Calculated properties

Crystal, Space group, Case, Method, Remark, Result
Y2FeCo2, Immm, (001) surface, r²SCAN, -, surface energy γ 1.23 J/m²
Ta5Co, "Cmmm, no. 65", -, r²SCAN, -, max. atomic moment 1.23 μB; net magnetization 0.00 T; magnitude of the spin polarization at the Fermi level 0.00 %; energy by which FM order is favored over the best competing order -22 meV per magnetic atom
Co13Pt3, "P-6m2, no. 187", -, r²SCAN, -, formation enthalpy -0.05 eV per atom
K2ZnSe2 (110), "Ibam, no. 72", -, r²SCAN+rVV10, -, surface energy γ 0.35 J/m²
Mg3ZnSe4, P-43m, (210) surface, r²SCAN, -, surface energy γ 0.75 J/m²
Ag2S, Cmcm, (010) surface, r²SCAN, -, surface energy γ 0.27 J/m²
CuTaO3, "C2/m, no. 12", "element: O, face: (0 0 1)", r²SCAN, -, surface oxygen vacancy formation energy 5.10 eV
lithium tetraiodozincate (Li2ZnI4), "Pnma, no. 62", -, r²SCAN+rVV10, -, net magnetic moment μ 0.00 μB/atom
KNa2GdI6, "R3, no. 146", -, an estimate of Ce³⁺'s light (r²SCAN+U ΔSCF and a learned potential's force constants), -, estimated Ce³⁺ Stokes shift 0.09 eV; predicted full width at half maximum of each of the two Ce³⁺ emission sub-bands at room temperature 116 meV
GaSiO3 (2-1-12), "P-31m, no. 162", -, r²SCAN, -, surface energy γ 1.30 J/m²
Sr3SbBO3, "P63/mmc, no. 194", -, G0W0 from r²SCAN, -, computed smallest vertical QP gap minus fundamental QP gap (G₀W₀ without e–h interaction) 0.05 eV
Rb2Ag2ZrS4, "C222, no. 21", -, DD-r²SCANH with spin-orbit coupling, -, energy by which the lowest direct gap exceeds the band gap with the DD-r2SCANH functional 0.47 eV
Mg15SnTa8N24, "P1, no. 1", -, r²SCANh, -, volume per atom 13.4 Å3/atom
Pd16S7, "I-43m, no. 217", -, RPBE, on (111), EDL capacitance calculated with the RPBE functional 14.8 μF/cm²; DFT-RPBE potential of zero charge (pzc) 0.24 V
BeGeAs2, I-42d, -, r²SCAN, -, ρ_calc 4.86 g cm⁻³; formation energy with respect to competing phases -66 meV atom⁻¹; energy of cohesion 3.60 eV per atom
Ge4SiSe6, "Cc, no. 9", -, r²SCAN+rVV10, -, ρ_calc 4.37 g cm⁻³; formation energy with respect to competing phases 131 meV atom⁻¹; energy of cohesion 3.57 eV per atom